Experimentally, Na0.5Nd0.5TiO3 (alloy, perovskite, Pnma) has a static permittivity of 110 (ceramic, 298 K, at 2-3 GHz, nominal Na0.55Nd0.5TiO3 (excess Na), sintered at 1300 C, Hakki-Coleman dielectric resonator). r2SCAN meta-GGA gives sodium neodymium titanium oxide (NaNdTi2O6) (space group P-1) a static k value of 246.
r²SCAN+rVV10 predicts that potassium niobium chloride (K3Nb2Cl15) (space group C2) has a ΔH_f of -1.7 eV/atom.
r²SCAN, for the best-conducting or the mean polarisation gives NbMo2Ga (space group P42/mmc) an E_pl of the lowest plasmon mode (best-conducting or average polarization) of 21.41 eV.
r²SCAN+rVV10 gives ZrTiS4 (space group P2/m) a density of 3.51 g/cm^3, a formation energy with respect to competing phases of 23 meV per atom and an E_coh of 5.50 eV/atom.
r²SCAN+rVV10 gives neodymium platinum boride (NdPt6B2) (space group P6/mmm) (remark: 4f levels left out) a calculated energy band gap of 0.0 eV.
r²SCAN+rVV10 gives potassium tin antimonide (KSnSb) (space group P63mc) a calculated minimum direct energy gap of 0.63 eV.
r2SCAN meta-GGA predicts that YbCuSn (space group P63mc) has a density of 9.14 g/cm^3, a formation energy with respect to competing phases of 28 meV per atom, an E_coh of 3.59 eV/atom and an electronic DOS g(E_F) of 1.67 per eV per atom.
r²SCAN+rVV10 predicts that rubidium nickel selenide (RbNi2Se3) (space group R-3m) (remark: without LO-TO splitting) has a maximum zone-center phonon frequency (no LO-TO splitting) of 295 1/cm.
r2SCAN meta-GGA predicts that Ba2P (space group Pnma) has a density of 4.79 g/cm^3, a formation energy with respect to competing phases of 92 meV per atom, an E_coh of 3.43 eV/atom and an electronic DOS g(E_F) of 0.15 per eV per atom.
r²SCAN+rVV10 predicts that K2HfO3 (space group Cmc21) has a static k value of 8.
r²SCAN+rVV10 gives LuPo (space group Fm-3m) a ΔH_f of -0.8 eV/atom.
As measured, CrSiTe3 (R-3) has a spin stiffness of 20 meV Å² (give or take 3, a mean over directions, at low temperatures, from magnetisation by Bloch's law, on single crystals). PBE linear response predicts that CrSiTe3 (space group R-3) (transition: Curie) has a Curie-Weiss temperature from linear response of 130 K, a linear-response magnon bandwidth W of 45 meV and a spin-wave stiffness D from linear response of 78 meV Å².
PBEsol, from the optical spectrum gives MoSi (space group P4/nmm) (wavelength: 633, thickness: 10) an intraband plasma energy ħω_p of 3.76 eV.
G0W0 with spin-orbit coupling predicts that ZnBe2I4Br2 (space group Ibam) has a calculated energy band gap of 5.4 eV.
r²SCAN+rVV10 predicts that LiGeSbTe3 (space group Cm) has a volume of 28 Å³/atom.
r2SCAN meta-GGA predicts that intermetallic NaMg4TlGa2 (space group I4/mcm) has a density of 4.32 g/cm^3, a formation energy with respect to competing phases of 109 meV per atom, an E_coh of 2.01 eV/atom and an electronic DOS g(E_F) of 0.36 per eV per atom.
r²SCAN+rVV10 predicts that YHg2 (space group P6/mmm) has a density of 11.61 g/cm^3, a formation energy with respect to competing phases of -19 meV per atom, an E_coh of 2.48 eV/atom and an electronic DOS g(E_F) of 0.51 per eV per atom.
HSE06, on the structure from r²SCAN, of the electrons alone, at long wavelengths predicts that half-Heusler LiZnAs (space group F-43m) has an optical birefringence from the HSE06 hybrid functional of 0.000 and a HSE06 refractive index of 3.107.
r2SCAN meta-GGA predicts that YZnAsO (space group P4/nmm) has a ΔH_f of -2.0 eV/atom.
r2SCAN meta-GGA gives Li3Pt2Sb2 (space group P-4m2) a width of the photon-energy interval showing hyperbolic behaviour of 0.00 eV, a chroma of 54, a L* value of 83, an a* of 5, a b* color value (+ yellow, − blue) of 54 and a minimum principal-axis plasma energy ħω_p,min of 6.19 eV.
r²SCAN+rVV10 gives Ti2CBr2 (space group P-3m1) a volume of 17 Å³/atom.
HSE06 hybrid DFT gives potassium magnesium hydride (KMgH3) (space group Pm-3m) a calculated minimum direct energy gap of 5.85 eV.
r2SCAN meta-GGA gives Y2PaBH4 (space group R3m) a rigidity modulus of 52.6 GPa and an elastic modulus of 133 GPa.
an optimally tuned hybrid (PBE-based, with a spin-orbit correction) gives thallium chloride (TlCl) (space group Cmcm) a calculated band gap indirectness (E_dir − E_g) from the optimally tuned hybrid of 0.08 eV.
a calculation of effective masses (r²SCAN on HSE06's structure, without spin-orbit coupling) gives Zn3WO6 (space group R3) a minimum eigenvalue of the hole effective-mass tensor of 1.18 m0, a hole effective mass in the heaviest direction of 7.51 m0, an energy separation between the highest and second-highest valence bands at the VBM k-point of 0.06 eV, a minimum energy separation to the next conduction band for states near the CBM of 0.39 eV and a smallest separation ΔE_min to the next band for near-edge hole states of 0.00 eV.
r²SCAN+rVV10 gives Ba2PI (space group R-3m) a m_e* of 0.47 m0.
derived from HSE06 and from r²SCAN's bands fitted to HSE06's (with spin-orbit coupling) predicts that Be2GeO4 (space group P21/c) (temperature: 300, bands: hse06, carriers: electrons, doping: 19) has a calculated band gap with SOC of 6.41 eV.
a constant relaxation time in r²SCAN with spin-orbit coupling gives lithium hydride (LiH) (space group P63/mmc) (temperature: 600, doping: 20) a constant-relaxation-time thermoelectric power for 10²⁰ electrons/cm³ at 600 K of -233 μV/K and a CRTA Seebeck coefficient α at a p-type carrier density of 10²⁰ cm⁻³ and 600 K of 363 μV/K.
r²SCAN+D4 predicts that Bi(TeO3)F (space group P21/c) has a ΔH_f of -1.5 eV/atom.
r2SCAN meta-GGA gives thorium copper silicide (ThCuSi) (space group P63/mmc) a volume of 20 Å³/atom.
anisotropic Eliashberg theory in PBEsol gives intermetallic La2AcIn (space group P4/mmm) a T_c obtained by solving the anisotropic Eliashberg equations of 8.6 K.
r²SCAN, for the best-conducting or the mean polarisation predicts that yttrium selenide (Y4Se5) (space group I4/m) has an E_pl of the lowest plasmon mode (best-conducting or average polarization) of 1.79 eV.